First-principles data

At the DFT (r2SCAN) level, MgCoGe [P4/nmm, no. 129] shows an atomic volume of 15.2 Å3/atom. According to hybrid DFT (HSE06), CaNbF<sub>6</sub> [R-3m, no. 166] has an atomic volume of 19.0 Å3/atom. According to r²SCAN+rVV10, Pd5Au7 [C2/m] has an atomic volume of 16.1 Å3/atom. According to DFT (r2SCAN), Ca<sub>3</sub>MgO [Pm-3m, no. 221] has an atomic volume of 24.4 Å3/atom. At the r²SCAN+rVV10 level, CaLa<sub>2</sub>Bi<sub>2</sub> [P4/mbm, no. 127] shows an atomic volume of 33.8 Å3/atom. At the DFT (r2SCAN) level, ordered Cd<sub>0.2</sub>Zn<sub>0.8</sub>O [Cc, no. 9] shows an atomic volume of 12.6 Å3/atom. At the r²SCAN+rVV10 level, Na2AuSb [Cmcm] shows an atomic volume of 24.9 Å3/atom. Experiment gives Na2AuSb (Cmcm) a volume of 25.62 Å³/atom (diffraction). According to r²SCAN+rVV10, GeNb<sub>3</sub>Te<sub>6</sub> [Pnma, no. 62] has an atomic volume of 26.6 Å3/atom. According to hybrid DFT (HSE06), SrSbO<sub>3</sub> [P2<sub>1</sub>/c, no. 14] has an atomic volume of 14.2 Å3/atom. At the DFT (r2SCAN) level, MgB<sub>2</sub>C<sub>2</sub> [Pnnm, no. 58] shows an atomic volume of 9.2 Å3/atom. According to DFT (r2SCAN), La2MgAl7 [P-4m2] has an atomic volume of 21.8 Å3/atom. At the DFT (r2SCAN) level, Mn<sub>2</sub>CoGe<sub>5</sub> [P-4n2, no. 118] shows an atomic volume of 14.5 Å3/atom. At the DFT (r2SCAN) level, Sc<sub>4</sub>SnTe<sub>4</sub> [C2/m, no. 12] shows an atomic volume of 28.3 Å3/atom. According to DFT (r2SCAN), La<sub>5</sub>Te<sub>3</sub> [Pnma, no. 62] has an atomic volume of 32.4 Å3/atom. At the r²SCAN+rVV10 level, luzonite-type Ga<sub>0.75</sub>Al<sub>0.25</sub>As shows an atomic volume of 22.6 Å3/atom. According to DFT (LDA), As<sub>2</sub>Te<sub>2</sub>S [R-3m, no. 166] has an atomic volume of 24.0 Å3/atom. According to r²SCAN+rVV10, Zn<sub>2</sub>SiO<sub>5</sub> [Imm2, no. 44] has an atomic volume of 13.4 Å3/atom. According to DFT (r2SCAN), PrNi5Sn [P63/mmc] has an atomic volume of 14.6 Å3/atom. According to DFT (r2SCAN), Ba<sub>7</sub>PbGa<sub>32</sub>O<sub>56</sub> [C2, no. 5] has an atomic volume of 14.9 Å3/atom. At the hybrid DFT (HSE06) level, ordered Cu<sub>2</sub>Hg<sub>0.6</sub>Zn<sub>0.4</sub>SnS<sub>4</sub> [C2, no. 5] shows an atomic volume of 21.0 Å3/atom. According to DFT (r2SCAN), LiSmS2 [R-3m] has an atomic volume of 21.5 Å3/atom. At the r²SCAN+U level, Ba<sub>3</sub>Fe<sub>3</sub>TaSi<sub>2</sub>O<sub>14</sub> [P321, no. 150] shows an atomic volume of 14.6 Å3/atom. According to DFT (r2SCAN), ordered Ge<sub>0.1</sub>Si<sub>2.9</sub>N<sub>4</sub> [Pm, no. 6] has an atomic volume of 10.5 Å3/atom. According to DFT (r2SCAN), Ti<sub>3</sub>VN [P2/m, no. 10] has an atomic volume of 13.8 Å3/atom.